crystal	space group	system	functional	remark	result	observed
Ta₂MoTiSi₄	No. 25	-	PET-OMAD-S (machine-learned potential)	-	polycrystalline shear modulus in the Voigt-Reuss-Hill approximation 53.84 GPa; modulus of elasticity (Hill average) 146.6 GPa; ν_VRH 0.362; aggregate compressional wave velocity V_P 5.389 km s⁻¹; shear sound speed (polycrystalline) 2.509 km s⁻¹; Θ_D (elastic) 341.1 K	-
Ge₄SSe₃	No. 123	-	PBE	-	polycrystalline shear modulus in the Voigt-Reuss-Hill approximation 44.70 GPa; modulus of elasticity (Hill average) 107.2 GPa; single-crystal elastic constant C11 117.6 GPa; single-crystal elastic constant C12 51.46 GPa; single-crystal elastic constant C13 8.51 GPa; single-crystal elastic constant C33 161.8 GPa	-
cubic GaSb	-	-	PBEsol	-	polycrystalline shear modulus in the Voigt-Reuss-Hill approximation 30.30 GPa; modulus of elasticity (Hill average) 75.82 GPa; single-crystal elastic constant C11 79.62 GPa; single-crystal elastic constant C12 36.29 GPa; single-crystal elastic constant C44 37.95 GPa; ν_VRH 0.251	shear modulus = 34.2 GPa (isotropic average of measured elastic constants), Young's modulus = 88 GPa (zincblende, isotropic polycrystal average), C11 = 88.5 GPa (single crystal, 298 K, adiabatic), C12 = 41.43 GPa (zinc blende), C44 = 43.16 GPa (single crystal, 298 K), Poisson's ratio = 0.3 (sphalerite)
Si5C4Ge	Cm	-	PET-OMAD-S (machine-learned potential)	-	polycrystalline shear modulus in the Voigt-Reuss-Hill approximation 129.2 GPa; modulus of elasticity (Hill average) 310.4 GPa	-
Al₄AsPSb₂	No. 6	-	PET-MAD-S 1.6 (machine-learned potential)	-	polycrystalline shear modulus in the Voigt-Reuss-Hill approximation 34.94 GPa; modulus of elasticity (Hill average) 87.85 GPa; ν_VRH 0.257; empirically predicted hardness H_V 5.276 GPa; aggregate compressional wave velocity V_P 5.342 km s⁻¹; shear sound speed (polycrystalline) 3.054 km s⁻¹	-
rock-salt RbCl	-	-	SevenNet-0 (machine-learned potential)	-	polycrystalline shear modulus in the Voigt-Reuss-Hill approximation 7.19 GPa; modulus of elasticity (Hill average) 18.08 GPa; single-crystal elastic constant C11 26.83 GPa; single-crystal elastic constant C12 5.24 GPa; single-crystal elastic constant C44 5.45 GPa; ν_VRH 0.258	shear modulus = 7.4 GPa (polycrystal, 298 K), Young's modulus = 19 GPa (polycrystal, 298 K), C11 = 36.1 GPa (single crystal, 300 K), C12 = 6.2 GPa (rock salt, single crystal), C44 = 4.68 GPa (cubic, single crystal, 300 K), Poisson's ratio = 0.297 (isotropic average of measured elastic constants)
Hg₂SeTe	No. 160	-	PBE	doubtful	polycrystalline shear modulus in the Voigt-Reuss-Hill approximation 12.32 GPa; modulus of elasticity (Hill average) 33.32 GPa; single-crystal elastic constant C11 57.58 GPa; single-crystal elastic constant C12 29.16 GPa; single-crystal elastic constant C13 24.96 GPa; single-crystal elastic constant C33 64.36 GPa	-
hexagonal GaTe	-	-	LDA	doubtful	polycrystalline shear modulus in the Voigt-Reuss-Hill approximation 15.24 GPa; modulus of elasticity (Hill average) 37.88 GPa; single-crystal elastic constant C11 75.64 GPa; single-crystal elastic constant C12 26.89 GPa; single-crystal elastic constant C13 13.09 GPa; single-crystal elastic constant C33 19.14 GPa	-
cubic HfO₂	-	-	PBEsol	-	polycrystalline shear modulus in the Voigt-Reuss-Hill approximation 116.2 GPa; modulus of elasticity (Hill average) 304.0 GPa; energy relative to the Pca21 phase 51.15 meV/atom; ν_VRH 0.308; aggregate compressional wave velocity V_P 6.204 km s⁻¹	HfO2 (P21/c): shear modulus = 109.2 GPa (powder, sonic resonance at room temperature); HfO2 (monoclinic, P21/c): Young's modulus = 240 GPa (298 K); HfO2 (phase not stated): Poisson's ratio = 0.25 (bulk value)
InGa₃Te₄	No. 156	-	PET-OMat-S+D3(BJ) (machine-learned potential)	-	polycrystalline shear modulus in the Voigt-Reuss-Hill approximation 16.28 GPa; modulus of elasticity (Hill average) 40.81 GPa; single-crystal elastic constant C11 65.44 GPa; single-crystal elastic constant C12 21.43 GPa; single-crystal elastic constant C13 12.16 GPa; single-crystal elastic constant C33 37.75 GPa	-
YLuTa₂O₈	No. 3	-	PBEsol	-	polycrystalline shear modulus in the Voigt-Reuss-Hill approximation 73.64 GPa; modulus of elasticity (Hill average) 190.4 GPa; ν_VRH 0.293; aggregate compressional wave velocity V_P 5.337 km s⁻¹; shear sound speed (polycrystalline) 2.890 km s⁻¹; Θ_D (elastic) 421.4 K	-
YPdBi	No. 216	on the lattice of YNiBi	LDA	-	polycrystalline shear modulus in the Voigt-Reuss-Hill approximation 61.36 GPa; modulus of elasticity (Hill average) 163.2 GPa; single-crystal elastic constant C11 241.5 GPa; single-crystal elastic constant C12 119.0 GPa; single-crystal elastic constant C44 61.43 GPa	-